Computed values

1. Ba3Au2Zn2As4 in #164: AM05 calculated Eg 0.00 eV
2. AlAsSiSe in #156, +2% strain along the [11-20] axis, no transverse cell relaxation: r2SCAN+D3(BJ) calculated Eg 1.09 eV
3. Hf2TaSe3Te3 in #156, (0001) plane strained biaxially by -4.5%: rVV10 calculated Eg 0.00 eV
4. Hg3Zn5S5Se3 in #156, (0001) plane strained biaxially by -2.4%: optB86b-vdW calculated Eg 0.00 eV
5. NbCu5 in #216: HSE calculated Eg 0.00 eV
6. Li4HCl2Br in #10: PBEsol0 calculated Eg 5.58 eV
7. ZrW2S5Se in #8, at p = 1.5 GPa: HSE calculated Eg 0.00 eV
8. RbCa4P2As in #123: HSE calculated Eg 1.20 eV
9. M'-yttrium tantalate, (100) plane strained biaxially by +2%: HSE calculated Eg 5.72 eV [expt.: YTaO4 (P2/c): optical gap = 5.1 eV (at an unstated temperature, from absorption and luminescence, on a powder)]
10. LiSnF3 in #160, with the lattice vectors of LiGeF3: MS1 calculated Eg 4.09 eV
11. SrCaYAgSe4 in P2/m, +0.8% biaxial strain in the (001) plane: mTASK calculated Eg 2.37 eV
12. Cu3Te2 in #99, with the lattice vectors of Ag3Te2: HSE calculated Eg 0.00 eV
13. AlSiP in P3m1: RS-DDH calculated Eg 1.57 eV
14. CSi2 in #10: TASK calculated Eg 0.00 eV
15. SrThF6 in #225: HSE calculated Eg 8.67 eV
16. VPd2Ni in #123: HSE calculated Eg 0.00 eV
17. ZrTi2O6 in #8, at p = 2.5 GPa: DD-RSH-CAM calculated Eg 5.95 eV
18. HfZrSiGeO8 in #119: HSE calculated Eg 6.65 eV
19. Zr2Zn2Ag2InAl in #115: r²SCAN calculated Eg 0.00 eV
20. Sn2AsS in R-3m, -2.4% uniaxial strain along [11-20]: HISS calculated Eg 0.00 eV
21. BeZn2STeSe in #5: RS-DDH calculated Eg 2.71 eV
22. RbLiMoO4 in I-4: r²SCAN calculated Eg 4.97 eV
23. KPdO6Br in #149: DD-RSH-CAM calculated Eg 4.89 eV
24. Ag2CuSbSe4 in #121, with the lattice vectors of Ag2CuSbS4: PBEsol+D3(BJ) calculated Eg 0.00 eV